Computed values

As1 Au2 La2 Sn1 in P-6m2 | DFT (PBEsol) | mean density of states in a window of roughly ±0.2 eV centred on EF: 0.749 states/eV per atom
Hf1 S2, two-dimensional (2D) nanosheet, uniaxial strain εxx = +2%, x ∥ shortest lattice vector | DFT (LDA) | ionization energy: 6.62 eV
Cd2 S7 Se1 Zn6 in Cm | LAK (remark: doubtful: it includes the strain energy of another functional's geometry) | ΔEf: -1.00 eV atom⁻¹
Cd1 O3 Sn1 in C2/m, under uniaxial strain of +1.2% in the [010] direction | MACE-MPA-0 (machine-learned potential) | atomic volume: 14.2 Å³ per atom
Bi2 Mn1 Te4, two-dimensional (2D) nanosheet | RPBE | electron affinity χ: 3.92 eV
SnNiPF in P4/mmm | CHGNet 0.3.0 (machine-learned potential) | minimum optical phonon frequency ω_min at the Γ point (imaginary modes negative): -235.6 cm⁻¹
Cr2WMoN4 in P3m1 | DFT (PBE) | unit-cell parameter a: 2.780 Å | lattice parameter c: 21.89 Å | mass per unit volume: 9.966 g/cm³ | average distance from each atom to its closest neighbor: 2.086 Å | shortest N nearest-neighbour distance: 2.039 Å | longest N–neighbour distance in the first coordination sphere: 2.206 Å
Ba4AlSn3 in Pmm2, +2.4% biaxial strain in the (001) plane | DFT (PBE) | unit-cell parameter a: 4.807 Å | unit cell dimension b: 5.416 Å | lattice parameter c: 12.61 Å | mass per unit volume: 4.718 g/cm³ | average distance from each atom to its closest neighbor: 3.332 Å | shortest Sn nearest-neighbour distance: 2.919 Å
Ge1 Mg4 O8 Si1 in P3m1 | MS2 (remark: doubtful: it includes the strain energy of another functional's geometry) | ΔEf: -2.70 eV atom⁻¹
Sc4 Se3 Te3 in C2 | PET-OMAD-S (machine-learned potential) | K0: 32 GPa
chalcopyrite MgSiN2 | SevenNet-l3i5 (machine-learned potential) (remark: without LO-TO splitting) | highest optical phonon frequency at Γ: 840 cm⁻¹ [experiment: MgSiN2 (wurtzite-derived orthorhombic, Pna21): highest zone-centre phonon = 1026 cm⁻¹ (powder, Raman)]
Ge1 Hf2 N4 in Pm | HSE06@PBE | calculated minimum vertical band gap: 2.469 eV
Y1 Zn5 in P6/mmm | DFT (PBE) | ΔEf: -0.29 eV atom⁻¹
HfZr2TiN4 in P2/m | PET-OMAD-S (machine-learned potential) | atomic volume: 11.1 Å³ per atom
As1 Cd2 Mg1 P1 in P3m1, +3.6% strain along [11-20], no Poisson relaxation | DFT (PBEsol) (remark: without LO-TO splitting) | highest optical phonon frequency at Γ: 211 cm⁻¹
As1 K1 Na2 O4 in I-42m, in the KAg2AsO4 lattice | PBE+D3(BJ) | electron effective mass m*: 0.45 m_0
Li5 O5 Ta1 in C2/m, +1.5% strain along [100], no Poisson relaxation | rVV10 | strain energy Es: 0.903 meV/atom | longitudinal stress in uniaxial tension (+) or compression (−): 2.333 GPa
eta-Fe5Si3, (0001) plane strained biaxially by -3.6% | DFT (PBEsol) | unit-cell parameter a: 6.379 Å | lattice parameter c: 4.752 Å | mass per unit volume: 7.209 g/cm³ | average distance from each atom to its closest neighbor: 2.235 Å | shortest Si nearest-neighbour distance: 2.219 Å | longest Si–neighbour distance in the first coordination sphere: 2.698 Å [experiment: unstrained Fe5Si3 (P63/mcm): density = 6.474 g/cm³ (X-ray); unstrained Fe5Si3 (hexagonal P6_3/mcm, P63/mcm): a = 6.752, c = 4.74 Å (powder, 298 K, synchrotron x-ray diffraction)]
TaHf2VC2 in Cm | PET-OMAD-S (machine-learned potential) | minimum optical phonon frequency ω_min at the Γ point (imaginary modes negative): 113.9 cm⁻¹
Ba3 Sr1 Te4 in Pm-3m | DFT (r2SCAN) | minimum optical phonon frequency ω_min at the Γ point (imaginary modes negative): 44.49 cm⁻¹
As2 Ba1 Mn2 in I4/mmm, (001) plane strained biaxially by -1% | DFT (PBEsol) | atomic volume: 20.7 Å³ per atom
ZrTaSi4 in F222 | PET-OMat-S (machine-learned potential) | K0: 150 GPa
B1 Mo2 V3 in P4132 | DFT (PBE) | total magnetic moment per atom: 0.00 Bohr magnetons per atom
Al7N2P3As2 in Imm2, +3% uniaxial strain along [001] | DFT (PBEsol) | strain energy Es: 3.484 meV/atom | longitudinal stress in uniaxial tension (+) or compression (−): 2.205 GPa
BaCaZr2O6 in Amm2 | MACE-MPA-0 (machine-learned potential) | atomic volume: 15.1 Å³ per atom
2H-WSe2 | optB88-vdW | atomic volume: 21.5 Å³ per atom [experiment: volume = 20.15 Å³/atom (diffraction)]
half-Heusler MgCuSb, (001) plane strained biaxially by +0.75% | DFT (PBE) | atomic volume: 20.5 Å³ per atom [experiment: unstrained MgCuSb (F-43m): volume = 19.55 Å³/atom (diffraction)]
Cs2 Mg1 O6 S2 in R-3m | DFT (PBEsol) | K0: 29 GPa
Cr3 Ga1 O1 in Pm-3m, under 15 GPa | DFT (r2SCAN) | atomic volume: 10.5 Å³ per atom
Ge1 O3 Sr1 in R32, under 20 GPa | DFT (PBE) | electron effective mass m*: 0.39 m_0
As2 Ba2 Ca1 in Cmc21, ε_biax = +3.6% in the (001) plane, all other strains zero | DFT (PBEsol) (remark: doubtful) | strain energy Es: 20.84 meV/atom
CuPt-ordered In2PAs | HSE06+D3(BJ) | calculated minimum vertical band gap: 0.847 eV